With rVV10, we obtain for trigonal B2NP (P-3m1, trigonal) (remark: without LO-TO splitting) a top zone-centre optical mode of 1166 1/cm. Calculations on hexagonal Pd2SeTe (P-6m2, hexagonal) (+1% isotropic strain within the (0001) plane) with DFT-r2SCAN yield a N(E) within ~0.2 eV of EF of 0.539 states/eV per atom. Calculations on a sheet of RuNiI6 with DFT-PBEsol (remark: doubtful) yield an EA of 5.18 eV. With DFT-PBEsol, we obtain for hexagonal SiSn (P6_3mc, hexagonal) (at p = 4 GPa) a change in cell volume of -5.497 %. With DFT-PBE, we obtain for Na12Au2CuAgO8 (Amm2) a heat of formation of -1.08 eV atom⁻¹. Calculations on trigonal lanthanum scandium oxide (P3m1, trigonal) with DFT-PBE (remark: without LO-TO splitting) yield a top zone-centre optical mode of 569 1/cm. With PET-MAD-S 1.6 (machine-learned potential), we obtain for SrCu2Ga (R-3m) (-0.5% uniaxial strain along [0001]) an energy difference ΔE with respect to the unstrained lattice of 0.155 meV per atom and a σ_uniaxial (tensile > 0) of -0.475 GPa. Calculations on orthorhombic Ga2PAs (Pmn2_1, orthorhombic) (+2% (001) biaxial strain, out-of-plane dimension fixed) with DFT-r2SCAN yield an average nearest-neighbor distance of 2.411 angstrom, a shortest bond length from Ga to its first coordination sphere of 2.392 angstrom and a first-shell Ga bond distance (max.) of 2.484 angstrom. Calculations on cubic Co2HfSc (Pm-3m, cubic) with DFT-PBEsol (remark: doubtful: it includes the strain energy of another functional's geometry) yield a heat of formation of -0.39 eV atom⁻¹. With DFT-PBEsol, we obtain for willemite-II trisilicon tetranitride (uniaxial strain ε = +1% along [111]) an energy difference ΔE with respect to the unstrained lattice of 1.471 meV per atom and a σ_uniaxial (tensile > 0) of 4.868 GPa. Calculations on monoclinic InSc4N5 (C2/m, monoclinic) with PET-OMat-S+D3(BJ) (machine-learned potential) yield a G_VRH of 135.8 GPa and a VRH-averaged elastic modulus E of 331.8 GPa. Calculations on trigonal ZnMgO2 (P3m1, trigonal) (+0.75% isotropic strain within the (11-20) plane) with DFT-PBE yield a cell length a of 3.312 angstrom, a c of 5.247 angstrom, a mass density of 4.083 g/cc, an average nearest-neighbor distance of 2.000 angstrom, a shortest bond length from O to its first coordination sphere of 1.989 angstrom and a first-shell O bond distance (max.) of 2.014 angstrom. Calculations on cubic FeSrBaH6 (F-43m, cubic) with DFT-PBEsol (remark: without LO-TO splitting) yield a top zone-centre optical mode of 1640 1/cm. With EAM (force field), we obtain for hexagonal PdNi (P-6m2, hexagonal) a cell volume per atom of 13.3 Å^3/atom. Calculations on trigonal In2B4N3Sb3 (P3m1, trigonal) with r2SCAN+rVV10 yield a heat of formation of 0.38 eV atom⁻¹. With DFT-PBEsol, we obtain for monoclinic Li3Fe3Se4 (Cm, monoclinic) (-3% isotropic strain within the (001) plane) a magnetization M of 0.32 μB/atom. With DFT-PBEsol, we obtain for trigonal Ga2InScO6 (P-3m1, trigonal) a ΘD (elastic) of 552.5 K. With DFT-PBE, we obtain for monoclinic In2Cu3ScO6 (C2/m, monoclinic) (remark: doubtful: it includes the strain energy of another functional's geometry) a heat of formation of -1.47 eV atom⁻¹. With DFT-PBEsol, we obtain for a 2D sheet of Bi2CdTe4 (in the MnBi2Te4 lattice) an EA of 4.36 eV. With DFT-PBEsol, we obtain for hexagonal Ni12Lu2P7 (P-6, hexagonal) (+1.5% isotropic strain within the (0001) plane) a cell volume per atom of 12.0 Å^3/atom. Calculations on monoclinic NiPtIr2Si4 (Pm, monoclinic) (-2.4% isotropic strain within the (100) plane) with PET-OMAD-S (machine-learned potential) yield an energy difference ΔE with respect to the unstrained lattice of 17.20 meV per atom and a ⟨σ∥⟩ (tension positive) of -8.431 GPa. Calculations on cubic nickel disilicide (Fm-3m, cubic) (uniaxial strain ε = +3% along [001]) with DFT-r2SCAN yield a cell volume per atom of 13.1 Å^3/atom. Experimentally, unstrained NiSi2 (Fm-3m) has a volume of 13.17 Å³/atom (diffraction). With PW91, we obtain for hexagonal SnGe (P6_3/mmc, hexagonal) a cell volume per atom of 25.0 Å^3/atom. With r2SCANh, we obtain for rhombohedral Ga2InN3 (R3, rhombohedral) a calculated lowest direct band-gap energy E_dir of 1.909 eV.